Calculated properties

- MgCdZn6O8 [P3m1], neutral vacant O site (site 4 of 4), 32 atoms per supercell: r2SCAN0 calculated largest energy gap near the Fermi level 2.832 eV, calculated highest occupied to lowest unoccupied eigenvalue gap 2.832 eV
- Cd6S5Te [Cm], neutral vacant S site (site 5 of 5), 36 atoms per supercell: SCAN0 calculated largest energy gap near the Fermi level 2.650 eV, calculated highest occupied to lowest unoccupied eigenvalue gap 2.650 eV
- beta-InSe [P63/mmc], Ga substituting for In, 1 in 16: HSE06+D3(BJ) calculated largest energy gap near the Fermi level 1.256 eV, calculated highest occupied to lowest unoccupied eigenvalue gap 1.256 eV [experimental value: undoped InSe (P63/mmc): band gap = 1.34 eV (single crystal, 17 K, optical absorption edge)]
- trigonal LaF3: HSE12s calculated largest energy gap near the Fermi level 10.65 eV, calculated highest occupied to lowest unoccupied eigenvalue gap 10.65 eV [experimental value: band gap = 9.7 eV]
- Pb3O4 [Pbam], Ca substitutional on Pb (site 2 of 2), 1 out of 12: HSE06 calculated largest energy gap near the Fermi level 2.141 eV, calculated highest occupied to lowest unoccupied eigenvalue gap 2.141 eV [experimental value: undoped Pb3O4 (red lead, P42/mbc): band gap = 2.25 eV]
- Cd2HgS3 [P1], Cu substitutional on Cd (site 2 of 3), 1 out of 12: PBEsol calculated largest energy gap near the Fermi level 0.279 eV, calculated highest occupied to lowest unoccupied eigenvalue gap 0.000 eV
- Fr2ScTlBr6 [Fm-3m], neutral Tl interstitial, 30-atom cell: RS-DDH calculated largest energy gap near the Fermi level 2.851 eV, calculated highest occupied to lowest unoccupied eigenvalue gap 0.964 eV, M_tot per cell 1 Bohr magnetons, largest atomic spin magnetic moment 0.284 Bohr magnetons
- Pb4Zr3TiO12 [Cm], S substitutional on O (site 2 of 7), S doping level: 8.33%: HSE06 calculated largest energy gap near the Fermi level 3.281 eV, calculated highest occupied to lowest unoccupied eigenvalue gap 3.281 eV